Simulation summary

Formula	Space group	Case	experiment	Functional	Remark	Result
tetragonal ordered Hf0.5Zr0.5O2	P-4m2	+1.2% uniaxial strain along [001]	-	PBEsol	-	mean transverse strain -0.128 %
YLuSi2O7	C2/m	-	-	PBE	-	volume 13.0 Å³ per atom
CuAu-ordered Ga2SbAs	P-4m2	-	GaAs0.5Sb0.5 (alloy, F-43m): band gap = 0.81 eV	AM05	-	computed band gap 0.00 eV
Ni4In7Sb	R3m	-	-	PBEsol	-	density of states within about 0.4 eV of the Fermi level 0.455 states/eV per atom
tetragonal AlNbO4 (aluminum orthoniobate)	P-4m2	-	-	GLLB-SC	-	hole mass (harmonic mean over directions) 1.164 m_e
Ge2C3	R-3m	at 1.5 GPa	-	r²SCAN	-	density of states within about 0.2 eV of the Fermi level 0.156 states/eV per atom
rhombohedral PbSiAs2	R3m	-1.5% biaxial strain in the (0001) plane	-	PBE+D3(BJ)	without LO-TO splitting	highest zone-center phonon frequency 427 cm⁻¹
monoclinic PtMoS4	C2/m	-	-	r²SCAN	doubtful: it includes the strain energy of another functional's geometry	formation energy -0.44 eV per atom
hexagonal ordered YIn0.5Ga0.5O3	P-6m2	-	-	GW (G₀W₀@PBEsol)	-	computed band gap 3.85 eV
rhombohedral Na3SbS3 (trisodium thioantimonite)	R3c	at 6 GPa	-	PBEsol	-	hole mass (harmonic mean over directions) 0.574 m_e
trigonal CoMgO2	P3m1	on the lattice of MgMnO2	-	PBE	-	mean distance to the nearest neighbour 2.028 Å; mean distance from the Co site to its 4 nearest neighbours 2.039 Å
ZrCrN2	P4/mmm	-	-	PBE	-	formation energy -1.04 eV per atom
hexagonal ordered CoPtSi0.5Ge0.5	P-6m2	-	-	PET-OMat-S (machine-learned potential)	-	volume 13.5 Å³ per atom
YScInN3	P3m1	-	-	r²SCAN	doubtful: it includes the strain energy of another functional's geometry	formation energy -1.33 eV per atom
orthorhombic CoFeF4	Cmmm	-2.4% uniaxial strain along [010]	-	PBE	doubtful	lattice constant a 6.674 Å; lattice constant c 3.294 Å; shortest distance from Fe to its first shell of neighbours 2.010 Å; longest distance from Fe to its first shell of neighbours 2.104 Å
In4P2NSb	Cm	-	-	PET-MAD-S 1.6 (machine-learned potential)	-	volume 24.6 Å³ per atom
CaGa2Se4	I-4	-	-	PBE	-	elastic constant C13 19.13 GPa; elastic constant C33 16.47 GPa; elastic constant C44 15.73 GPa; Poisson's ratio (Hill average) 0.293; longitudinal speed of sound in a polycrystal 2.902 km/s; transverse speed of sound in a polycrystal 1.570 km/s
gamma-CuTi-type AgZr	-	-	-	PBEsol	-	density of states within about 0.2 eV of the Fermi level 0.559 states/eV per atom; mean Fermi velocity 4.957 10⁵ m/s; shear modulus (Hill average) 53.36 GPa; Young's modulus (Hill average) 139.6 GPa; elastic constant C11 162.8 GPa; elastic constant C12 101.2 GPa
KBiNb2O6	P4/mmm	-	-	SevenNet-l3i5 (machine-learned potential)	-	formation energy -2.03 eV per atom
rhombohedral YGdP2	R-3m	-	-	PBEsol	-	net magnetic moment 1.74 μB per atom
tetragonal Al4CoRh2Ru	P4mm	-1.5% biaxial strain in the (001) plane	-	PBEsol	-	lattice constant a 2.898 Å; lattice constant c 11.87 Å; density 7.890 g/cm³; mean distance to the nearest neighbour 2.511 Å; shortest distance from Co to its first shell of neighbours 2.455 Å; longest distance from Co to its first shell of neighbours 2.496 Å
open-framework elemental silicon (Si24)	-	-	Si (Fd-3m): volume = 20.02 Å³/atom (diffraction)	spline MEAM (force field)	-	volume 21.0 Å³ per atom
2H-metallic silver	-	-1% biaxial strain in the (0001) plane	unstrained Ag (P63/mmc): volume = 17.81 Å³/atom (diffraction)	SCC-DFTB (tight binding)	-	volume 19.2 Å³ per atom
ZrO2	P42/nmc	+3.6% uniaxial strain along [110], other dimensions held	-	rigid-ion Morse (force field)	doubtful	energy relative to the unstrained cell 28.18 meV/atom; uniaxial stress, positive in tension 22.14 GPa
tetragonal ordered In0.5Ga0.25Al0.25As	P-4m2	-	-	PBE	-	lattice constant a 4.211 Å; lattice constant c 11.94 Å; density 4.910 g/cm³; mean distance to the nearest neighbour 2.547 Å
tetragonal Sc3Si6N11	P4bm	on the lattice of Y3Si6N11	-	GFN1-xTB (tight binding)	-	computed smallest direct gap 0.161 eV
orthorhombic Hf2ScKO6	Amm2	-	-	TPSS	doubtful	mean electron effective mass 2.02 electron masses
tetragonal NbHf4N5	I4/mmm	-	-	PBE	-	formation energy -1.72 eV per atom
CdInAlTe4	-	sheet	-	TPSS	-	computed smallest direct gap 0.519 eV
NaSr2O6Cl	Fm-3m	-	-	PBEsol	-	lowest optical phonon at the zone centre (negative if imaginary) 31.49 cm⁻¹
tetragonal ordered WGe0.5Si0.5O4	I-4	-	-	r²SCAN	-	volume 10.2 Å³ per atom
trigonal HfZr2Se6	P-3m1	-	-	SevenNet-0 (machine-learned potential)	-	volume 23.7 Å³ per atom